cubic intermetallic CaCd3 (No. 221), neutral native Cd interstitial (Cd_i), 32-atom cell by SCAN -> density of states N(E) averaged over approximately E_F ± 0.4 eV 0.463 states/eV per atom
rhombohedral GaAl4As3Sb2 (No. 160), (11-20) surface plane, 8.3 Å film by DFT (LDA) -> electron affinity χ 4.25 eV
orthorhombic ordered Sn0.5Ge0.5Se (No. 36) by DFT (PBE) -> E_f -0.32 eV per atom
monoclinic intermetallic Be12Ti (No. 12) by DFT (LDA) -> density of states N(E) averaged over approximately E_F ± 0.4 eV 0.214 states/eV per atom
monoclinic titanium tungsten silicide Ti2WSi6 (No. 12) by PET-MAD-S 1.6 (machine-learned potential) (remark: without LO-TO splitting) -> ω_max(Γ) 393 cm^-1
4H-germanium, (0001) surface plane, 13.1 Å film, hydrogen-capped by SCAN -> electron affinity χ 4.10 eV
tungsten dioxide (WO2), (100)-cut slab, about 10 Å thick, with S for the outermost O by DFT (PBEsol) -> density of states N(E) averaged over approximately E_F ± 0.2 eV 0.371 states/eV per atom
Ba5Si3 (P4/ncc) by revPBE (remark: doubtful: it includes the strain energy of another functional's geometry) -> E_f -0.32 eV per atom [experiment: formation enthalpy -339.2 kJ/mol (powder, Knudsen effusion vapour pressures)]
orthorhombic hafnium titanium carbide HfTiC (No. 65), Ag atom occupying a Ti lattice site (Ag_Ti), 1 in 8 by PET-OMat-S (machine-learned potential) -> ΔE_sub 2.83 eV
monoclinic ordered Ge0.5Si0.5O2 (No. 4), (001) surface plane, 21.1 Å film by SevenNet-0 (machine-learned potential) -> surface energy per unit area 1.44 J m⁻²
rhombohedral indium aluminum oxide InAlO3 (No. 155) by MACE-MPA-0 (machine-learned potential) -> c44 79.93 GPa, maximum zone-centre vibrational frequency of the computational cell 654.4 cm^-1, Poisson's ratio from the Hill-averaged bulk and shear moduli 0.299, longitudinal wave velocity of the polycrystalline aggregate 7.198 km s⁻¹, v_t (polycrystal) 3.855 km s⁻¹, Debye temperature from elastic wave velocities 579.1 K
monoclinic SnSi5C6 (No. 6), Ga atom occupying a Si lattice site (Ga_Si) (site 1 of 5), 1 in 10 by DFT (PBEsol) -> lattice parameter along the a axis 5.512 Å, b 3.161 Å, cell parameter along the c axis 7.812 Å, average distance from the dopant site to its 4 nearest neighbors 2.011 Å, lattice volume change on a per-atom basis 1.418 %
fcc lithium metal, (110) surface plane, 9.2 Å film by DFT (r2SCAN) -> surface energy per unit area 0.54 J m⁻²
hexagonal vanadium niobium sulfide VNbS4 (No. 187), W atom occupying a Nb lattice site (W_Nb), 1 in 4 by rVV10 -> lattice parameter along the a axis 3.280 Å, cell parameter along the c axis 12.14 Å, average distance from the dopant site to its 6 nearest neighbors 2.447 Å, lattice volume change on a per-atom basis -1.042 %
TaMoC2 (P-6m2), neutral Ta-on-Mo antisite, 36-atom cell by DFT (PBEsol) -> density of states N(E) averaged over approximately E_F ± 0.4 eV 0.544 states/eV per atom
hexagonal FeTe (P63/mmc) by DFT (r2SCAN) -> net spin moment 1.05 Bohr magnetons per atom
monoclinic indium gallium aluminum nitride InGaAl2N4 (No. 6) by DFT (PBE) -> calculated electronic band gap 1.58 eV
trigonal intermetallic Au2Cu (No. 164), neutral N interstitial (N_i), 27-atom cell, Au-rich by DFT (PBEsol) (remark: doubtful: it includes the strain energy of another functional's geometry) -> energy of formation 1.78 eV
monoclinic tin platinum selenide SnPt2Se6 (No. 12) by PBE+D3(BJ) -> lattice parameter along the a axis 11.43 Å, b 3.765 Å, cell parameter along the c axis 10.26 Å, calculated density 7.962 g cm⁻³, average nearest-neighbour interatomic distance 2.538 Å, lattice angle β of the conventional cell 111.9 degrees
triclinic CdZnAl3GaO8 (No. 2) by DFT (PBE) -> conduction-band effective mass 0.28 mₑ
wurtzite magnesium oxide (No. 186), Ga atom occupying a Mg lattice site (Ga_Mg), 1 in 18 by DFT (PBEsol) -> calculated widest gap in the density of states around E_F 3.071 eV, calculated energy separation between the highest filled and lowest empty states 0.000 eV [experiment: undoped MgO (rock salt, Fm-3m): band gap 7.83 eV]
tetragonal lanthanum rhodium germanide LaRhGe3 (No. 107), (100) surface plane, 6.6 Å film by DFT (r2SCAN) -> density of states N(E) averaged over approximately E_F ± 0.2 eV 0.335 states/eV per atom
rhombohedral ordered HgS0.5Te0.5 (No. 160), Sb atom occupying a S lattice site (Sb_S), 1 in 7 by DFT (r2SCAN) -> density of states N(E) averaged over approximately E_F ± 0.4 eV 0.245 states/eV per atom
trigonal titanium dioxide (TiO2) (No. 154), (10-11) surface plane, 3.9 Å film by DFT (PBEsol) -> average nearest-neighbour interatomic distance 1.864 Å, slab thickness between the outermost nuclei 2.001 Å, shortest interatomic distance 1.860 Å
L11 silver antimony telluride, neutral Te-on-Ag antisite defect (Te_Ag), 28-atom cell by DFT (LDA) -> density of states N(E) averaged over approximately E_F ± 0.4 eV 0.354 states/eV per atom
tetragonal intermetallic Ag6InSn (No. 123) by DFT (PBE) (remark: doubtful) -> density of states N(E) averaged over approximately E_F ± 0.4 eV 0.283 states/eV per atom
monoclinic ordered GeS0.5Te0.5 (No. 8), (010) surface plane, 8.1 Å film by MS2 -> electron affinity χ 4.08 eV
aluminum (Al), (10-10)-cut slab, about 7 Å thick, with Ru for the outermost Al by RPBE -> electron spin polarization in an energy window around E_F -10.03 %, maximum atom-resolved spin moment 0.187 μ_B
tetragonal strontium titanium molybdenum oxide Sr2TiMoO6 (No. 87), Fe atom occupying a Ti lattice site (Fe_Ti), 1 in 4 by hybrid DFT (HSE06) (remark: doubtful) -> net spin magnetic moment per cell 1.978 μ_B
orthorhombic WMoGeSi3 (No. 38), (010) surface plane, 4.6 Å film by DFT (PBE) -> average nearest-neighbour interatomic distance 2.548 Å, slab thickness between the outermost nuclei 2.952 Å, shortest interatomic distance 2.509 Å
trigonal B2NP (No. 156), (11-20) surface plane, 5.8 Å film by PET-OMat-S (machine-learned potential) -> surface energy per unit area -0.50 J m⁻²
hexagonal ordered Mo0.5W0.5S2 (No. 187), As atom occupying a S lattice site (As_S) (next to 3 W), 1 in 16 by DFT (LDA) -> calculated widest gap in the density of states around E_F 0.441 eV, calculated energy separation between the highest filled and lowest empty states 0.000 eV [experiment: undoped Mo0.5W0.5S2 (alloy, P63/mmc): band gap 1.4 eV (photoluminescence at ambient conditions)]